Simulation summary

| crystal | symmetry | case | functional | remark | result | observed |
|---|---|---|---|---|---|---|
| cubic In2Ge2O7 | - | +1.2% uniaxial strain along [110] | PBEsol | - | E_strain 0.844 meV/atom; uniaxial stress (tension positive) 2.401 GPa | - |
| orthorhombic TaCuAl | Imma | - | r2SCAN | - | enthalpy of formation -0.32 eV per atom | - |
| trigonal RaZn2P2 | P-3m1 | on the lattice of RaCd2P2 | r2SCAN | - | mean distance to the closest neighbouring atom 2.690 Å; ⟨d⟩ from the Zn site to its 4 NNs 2.621 Å | - |
| monoclinic Ca4Mg2As2BiSb | Cm | +1% uniaxial strain along [001], other dimensions held | PBEsol | - | theoretical minimum direct band gap 0.956 eV | - |
| trigonal Pd2In3 | P-3m1 | -2% biaxial strain in the (10-10) plane | r2SCAN | - | unit-cell parameter c 5.458 Å; volumetric mass density 9.416 g/cm³; mean distance to the closest neighbouring atom 2.712 Å; shortest Pd–X distance (X in the first shell) 2.705 Å; distance from palladium to the furthest atom in its first coordination sphere 3.165 Å; ε_zz (z normal to the (10-10) plane) 2.030 % | unstrained Pd2In3 (D5_13, P-3m1): a = 4.535, c = 5.512 Å |
| Mn2Ir | C2/m | at 9 GPa | LDA | - | density of states within about 0.2 eV of the Fermi energy 0.963 states/eV per atom | - |
| cubic ScB12 | - | - | HISS | - | theoretical energy gap 0.00 eV | ScB12 (phase not stated): band gap = 0 eV (a metal, no gap) |
| monoclinic La3Pd2Ge4 | C2/m | +1% uniaxial strain along [010] | r2SCAN | - | lattice parameter a 11.42 Å; unit-cell parameter b 4.377 Å; unit-cell parameter c 8.573 Å; volumetric mass density 7.275 g/cm³; mean distance to the closest neighbouring atom 2.727 Å; shortest La–X distance (X in the first shell) 3.225 Å | - |
| trigonal HfPtS3Te | P3m1 | +4.5% uniaxial strain along [0001] | HSE06 | - | strong-absorption onset (α = 10 μm⁻¹) 1.766 eV; reflectance (589 nm) 39.99 %; refractive index at 589 nm 3.623; imaginary part of the refractive index at 589 nm 1.667; refractive index at 193 nm 2.472; imaginary part of the refractive index at 193 nm 1.935 | - |
| C13H10N4S5 | C2 | - | rVV10 | - | enthalpy of formation 0.06 eV per atom | - |
| tetragonal Nb4N3 | - | - | PET-OMat-S (machine-learned potential) | - | atomic volume 12.2 Å^3/atom | - |
| monoclinic MgCd2Hg2Te5 | C2/m | at 2 GPa | PBEsol | - | density of states within about 0.2 eV of the Fermi energy 0.421 states/eV per atom | - |
| hexagonal KPtH3 | P63/mmc | - | PBEsol | - | lowest zone-center optical phonon frequency (negative if imaginary) 51.86 cm⁻¹ | - |
| orthorhombic Ti2NbN3 | Immm | -1% biaxial strain in the (010) plane | LAK | - | density of states within about 0.2 eV of the Fermi energy 0.411 states/eV per atom | - |
| trigonal IrSeF | P3m1 | - | PET-MAD-S 1.6+D3(BJ) (machine-learned potential) | - | single-crystal elastic constant C44 20.39 GPa; Poisson's ratio from the Hill-averaged bulk and shear moduli 0.280 | - |
| hcp Ru | P63/mmc | -1.6% biaxial strain in the (0001) plane | PBEsol | - | lowest zone-center optical phonon frequency (negative if imaginary) 201.6 cm⁻¹ | - |
| orthorhombic Pd2CdIn5 | Amm2 | at 3 GPa | r2SCAN | - | volumetric mass density 9.071 g/cm³; mean distance to the closest neighbouring atom 2.781 Å; distance from cadmium to the furthest atom in its first coordination sphere 2.848 Å; volume change -4.070 % | - |
| trigonal Mo2Re2S3Te5 | P3m1 | - | HSE06 | doubtful: it includes the strain energy of another functional's geometry | enthalpy of formation -0.20 eV per atom | - |
| cubic MgNi2Sb | Fm-3m | - | PBEsol | - | atomic volume 14.2 Å^3/atom | volume = 13.84 Å³/atom (diffraction) |
| rhombohedral HfTi3C3Si | R3m | +1% uniaxial strain along [0001], other dimensions held | PBEsol+DMFT | - | max. long-lived d moment (PM state) 0.071 μ_B; largest instantaneous d-shell magnetic moment 1.532 μ_B; mass enhancement factor 1.082 | - |
| beta-SnSe | Cmcm | -1.5% biaxial strain in the (001) plane | r2SCAN | - | theoretical minimum direct band gap 0.591 eV | unstrained SnSe (orthorhombic (GeS-type, Pnma)): smallest direct gap = 1.07 eV (single crystal, 20 K, photoreflectance) |
| monoclinic In3GaV4O16 | C2 | - | MS2 | doubtful: it includes the strain energy of another functional's geometry | enthalpy of formation -2.15 eV per atom | - |
| RbNaLiNiO2 | I-4m2 | - | AM05 | - | density of states within about 0.2 eV of the Fermi energy 0.759 states/eV per atom; electron spin polarization in an energy window around E_F -100 %; largest local magnetic moment (spin contribution) 0.747 μ_B | - |
| tetragonal Ca4Zr3O10 | I4/mmm | on the lattice of Sr4Zr3O10 | r2SCAN | - | mean distance to the closest neighbouring atom 2.200 Å; mean radius of the first coordination shell around the calcium site 2.897 Å | - |
| monoclinic Ti2VMoC4 | C2/m | - | HSE06 | - | theoretical energy gap 0.00 eV | - |
| orthorhombic BaSrSnO4 | Cmc21 | - | r2SCAN | - | theoretical energy gap 3.46 eV | - |
| orthorhombic CdZn4S3Te2 | Imm2 | - | r2SCAN | - | m_h* (harmonic average over directions) 0.534 m0 | - |
| cubic V2Ti2O7 | Fd-3m | - | N12 | - | atomic volume 9.8 Å^3/atom | - |
| In2Si2O7 | C2/m | at 3 GPa | HSE06 | - | atomic volume 11.8 Å^3/atom | In2Si2O7 (C2/m) at ambient pressure: volume = 11.89 Å³/atom (300 K, diffraction) |
| monoclinic Ga2Al4Sb5As | Cm | - | LDA | - | m_h* (harmonic average over directions) 0.120 m0 | - |
| Pt3Ni | P4/mmm | +1.6% uniaxial strain along [001] | PBEsol | - | density of states within about 0.2 eV of the Fermi energy 1.481 states/eV per atom; average electron speed at the Fermi level 3.274 10⁵ m/s; electron spin polarization in an energy window around E_F -25.56 %; largest local magnetic moment (spin contribution) 0.820 μ_B; E_strain 1.729 meV/atom; uniaxial stress (tension positive) 2.677 GPa | - |
| Na2Hg2CaBi2 | R-3m | - | optB88-vdW | - | atomic volume 30.3 Å^3/atom | - |